| Compound | Space group | measured | Theory | Result |
|---|---|---|---|---|
| orthorhombic CuRb2Cl3 | Pnma, No. 62 | - | r2SCAN+rVV10 | modulus of rigidity (G) 11.5 GPa; E 29.6 GPa; Poisson coefficient 0.29; ρ 3.42 g cm⁻³; hydrostatic bulk modulus 23.5 GPa; elastic anisotropy index Aᵁ 0.32 |
| LaRh2Ga2 | I4/mmm | - | r²SCAN | optical reflectivity R at 450 nm 49 %; optical reflectivity R at 550 nm 54 %; optical reflectivity R at 633 nm 54 %; optical reflectivity R at 650 nm 55 % |
| triclinic C7H5BrO3 | P-1, No. 2 | - | r2SCAN+rVV10 | average partial charge on carbon by Bader partitioning 0.31 e; average partial charge on hydrogen by Bader partitioning 0.32 e; average partial charge on oxygen by Bader partitioning -1.23 e; average partial charge on bromine by Bader partitioning -0.09 e |
| cubic MnSrO3 | Pm-3m, No. 221 | electronic permittivity 7.6 (cubic perovskite, ceramic, 300 K, infrared reflectivity above the phonon frequencies) | r2SCAN+U shifted to the HSE06 gap | long-wavelength refractive index 2.63; ε_inf 6.93; n at 589 nm 3.13; E_onset (direct absorption, α = 1/μm) 2.36 eV; calculated absorption onset relative to the band gap 0.45 eV; E_onset (direct absorption, α = 10/μm) 2.40 eV |